Computed values

Formula	Space group	System	Functional	Remark	Result	expt.
MoCrB8	C2/m	-	PBEsol	-	length of lattice vector a 7.427 angstrom; b 2.889 angstrom; lattice parameter c 7.402 angstrom; density ρ 4.956 g/cm3; mean nearest-neighbour distance 1.826 angstrom; conventional-cell β 98.49 °	-
β-GaSe	P63/mmc	+2% biaxial strain in the (0001) plane	GW (G0W0 from PBE)	-	computed bandgap 1.22 eV	unstrained GaSe (P63/mmc): band gap 2.01 eV (295 K, photoluminescence peak)
orthorhombic RhCoAs	Pnma, orthorhombic	-	PBE	-	density of states within about 0.4 eV of the Fermi energy 0.834 states/eV per atom; spin polarization ratio near the Fermi energy -24.21 %; maximum site-projected spin moment 0.394 μ_B	-
tetragonal B2PN	P-4m2, tetragonal	(001) biaxial strain, ε = -1.6%	r2SCAN	-	electron band mass 0.29 m_e	-
orthorhombic HgCdSeTe	Pmm2, orthorhombic	(010) biaxial strain, ε = -1.5%	PBEsol+D3(BJ)	-	average volume per atom 30.0 A^3/atom	-
rhombohedral YScIn2N4	R-3m, rhombohedral	R-3m site ordering, fraction of unlike pairs = 33%	LDA	-	mh* (harmonic average over directions) 0.418 m_e	-
cubic Li2AgAl	Fm-3m, cubic	-	PBEsol	-	lowest zone-centre optic mode frequency (negative when imaginary) 135.6 1/cm	-
cubic perovskite caesium cadmium fluoride	-	-	HSE06	-	computed direct gap Eg,dir 6.342 eV	-
orthorhombic CrSeO6	Pmma, orthorhombic	-	PBE	doubtful	density of states within about 0.4 eV of the Fermi energy 0.357 states/eV per atom	-
tetragonal ScGaAl2As4	P4/mmm, tetragonal	-	r2SCAN	-	density ρ 5.088 g/cm3; mean nearest-neighbour distance 2.637 angstrom; length of lattice vector a 3.775 angstrom; lattice parameter c 10.72 angstrom; average distance from the As site to its 6 nearest neighbors 2.673 angstrom	-
orthorhombic WMoC	Pna21, orthorhombic	-	PBE	-	ΔEf -0.15 eV/atom	-
orthorhombic Ba2YInSe5	Cmc21, orthorhombic	+1% (001) biaxial strain, out-of-plane dimension fixed	r2SCAN	-	mean nearest-neighbour distance 2.820 angstrom; shortest center-to-vertex distance in the Ba coordination polyhedron 3.286 angstrom; first-shell Ba bond distance (max.) 3.880 angstrom	-